Calculated properties

CdPt3O6 (Cmmm, #65) | r²SCAN (remark: without LO-TO splitting) | highest Γ-point phonon frequency 691 1/cm
In6NbSbTe4 (C2/m) | PBEsol (remark: without LO-TO splitting) | highest Γ-point phonon frequency 181 1/cm
barium digermanide (BaGe2) (P-3m1, #164), same cell size and shape as BaSi2 | r²SCAN (remark: without LO-TO splitting) | highest Γ-point phonon frequency 250 1/cm
K2AuBr2Cl2 (Cmmm, #65), (001) in-plane biaxial strain of -1.5%, no out-of-plane cell relaxation | PBEsol (remark: without LO-TO splitting) | highest Γ-point phonon frequency 272 1/cm
Cs3NaS (Pm-3m, #221) | SOGGA (remark: without LO-TO splitting) | highest Γ-point phonon frequency 119 1/cm
TaAu5 (C2/m, #12), +3% (001) biaxial strain | CHGNet 0.3.0 (machine-learned potential) (remark: without LO-TO splitting) | highest Γ-point phonon frequency 126 1/cm
iron tetraboride (FeB4) (Immm, #71) | HSE06 (remark: without LO-TO splitting) | highest Γ-point phonon frequency 990 1/cm
LiLu2TaO6 (P21/c), on the lattice of LiLa2TaO6 | PBEsol (remark: without LO-TO splitting) | highest Γ-point phonon frequency 704 1/cm
ordered Sn0.125Ge0.125Si0.75 (Pm, #6) | vdW-DF2 (remark: without LO-TO splitting) | highest Γ-point phonon frequency 458 1/cm
Ga2S2Te (Cc, #9), [100] axis strained uniaxially by -1.5% | PBEsol (remark: without LO-TO splitting) | highest Γ-point phonon frequency 378 1/cm
CaPb2SnTe4 (P2/m, #10), [001] axis strained uniaxially by +1.2% | PET-OMat-S (machine-learned potential) (remark: without LO-TO splitting) | highest Γ-point phonon frequency 157 1/cm
C2HgN2 (I-42d, #122), at 1.5 GPa | PET-OMAD-S+D3(BJ) (machine-learned potential) (remark: without LO-TO splitting) | highest Γ-point phonon frequency 2238 1/cm [experiment: C2HgN2 (I-42d) at ambient pressure: highest zone-centre phonon = 2194 cm⁻¹ (infrared spectroscopy)]